Calculated properties

Crystal  Symmetry  Case  Theory  Remark  Result  measured
tetragonal NbIr2Co  No. 123  Mn(Co) center, sublattice concentration 1/8  r2SCAN+rVV10  -  density of electronic states g(E) within roughly 0.4 eV on either side of the Fermi level 0.667 states/eV per atom; spin polarization near the Fermi level -8.28 %; total magnetic moment per cell 11.73 μ_B; highest spin magnetic moment among all atomic sites 3.465 μ_B  -
tetragonal La2ZnIn  No. 123  -  r2SCAN+D3(BJ)  -  density of electronic states g(E) within roughly 0.4 eV on either side of the Fermi level 0.804 states/eV per atom  -
In5Ga2P7  R3m  Sn substituting for Ga (site 1 of 2), 1 in 6  PBEsol  doubtful: it relaxed to a cell whose proportions differ from the given one's by over 8%  total magnetic moment per cell 0.375 μ_B; highest spin magnetic moment among all atomic sites 0.056 μ_B  -
cubic K2Pt  No. 225  Sr(K) center, sublattice concentration 1/16  r²SCAN  -  substitutional energy -0.88 eV  -
cubic Zr3InC  No. 221  neutral B(i) center, 40-atom simulation cell, with respect to the elemental phases  LDA  doubtful: it includes the strain energy of another functional's geometry  E_f 0.05 eV  -
tetragonal AgGaSnS4  No. 82  Bi(Sn) center, sublattice concentration 1/5  vdW-DF2  -  total magnetic moment per cell 1 μ_B; highest spin magnetic moment among all atomic sites 0.193 μ_B  -
monoclinic La5NO2Se2S2  No. 12  -  r²SCAN  -  atomic volume 22.9 Å3/atom  -
cubic SrAgBi (110) surface  No. 216  12.5-Å-thick slab  optB88-vdW  doubtful: it includes the strain energy of another functional's geometry  surface energy γ 0.66 J m⁻²  -
monoclinic Pt2Pd5 (001) surface  No. 12  12.2-Å-thick slab  r²SCAN  -  work function φ 4.84 eV  -
monoclinic K2ZnBr4 (dipotassium tetrabromozincate)  No. 11  neutral v(K) center (site 1 of 2), 28-atom simulation cell, with respect to the elemental phases  MACE-MPA-0 (machine-learned potential)  -  E_f 3.57 eV  -
tetragonal Ru2IrSi3 (101) surface  No. 123  5.6-Å-thick slab  PBEsol  -  calculated energy gap 0.00 eV  -
tetragonal KTaN2  No. 122  -  DSH  -  calculated largest E_g near the Fermi energy 4.267 eV; calculated highest occupied to lowest unoccupied eigenvalue gap 4.267 eV  KTaN2 (Pbca): band gap 2.5 eV (powder, diffuse reflectance)
MgPb3S2Se2  R-3m  (10-10) surface, 3.6 Å film  r2SCAN+rVV10  doubtful: it includes the strain energy of another functional's geometry  surface energy γ 0.57 J m⁻²  -
Zr2CoSi2  C2/m  (001) surface, 8.2 Å film  vdW-DF3-opt2  doubtful: it includes the strain energy of another functional's geometry  surface energy γ 2.22 J m⁻²  -
trigonal CsVS2O8  No. 147  neutral S(i) center, 36 atoms per supercell  r²SCAN  -  total magnetic moment per cell 6 μ_B; highest spin magnetic moment among all atomic sites 1.659 μ_B  -
Rb2NaYCl6  Fm-3m  -  r²SCAN  -  G_VRH 12.41 GPa; Young's modulus (Voigt–Reuss–Hill average) 31.49 GPa; elastic stiffness coefficient c11 48.92 GPa; elastic stiffness coefficient c12 9.61 GPa; elastic stiffness coefficient c44 9.04 GPa; Poisson's ratio (Hill) 0.269  -
tetragonal Ru2CoAl2 (001) surface  No. 139  14.0-Å-thick slab  r²SCAN  -  net magnetization 0.61 μB/atom  -
MgHg3Se2Te2  Pmm2  neutral Te vacancy (next to 2 Hg and 2 Mg), 32-atom cell  HSE06  -  calculated largest E_g near the Fermi energy 1.027 eV; calculated highest occupied to lowest unoccupied eigenvalue gap 1.027 eV  -
rhombohedral ZrV3C4 (11-20) surface  No. 166  7.5-Å-thick slab  LDA  -  work function φ 3.78 eV  -
Cr3FeCo4  Fmm2  -  MEAM (force field)  -  polycrystalline shear wave velocity 2.422 km s⁻¹; Debye temperature from elastic constants 362.3 K  -
tetragonal Ti2Ir13Rh  No. 132  intermediate defect pair  PET-MAD-S 1.6 (machine-learned potential)  -  pair interaction energy (negative = attractive) 0.005 eV  -
orthorhombic Ca2YAu3 (010) surface  No. 65  7.6-Å-thick slab  r²SCAN  -  density of electronic states g(E) within roughly 0.2 eV on either side of the Fermi level 0.641 states/eV per atom  -
rhombohedral MgMnIn4Se8  No. 160  -  HSE06  -  net magnetization 0.36 μB/atom  -
tetragonal In2SbSe  No. 123  -  HSE06  doubtful: it includes the strain energy of another functional's geometry  formation energy -0.29 eV atom⁻¹  -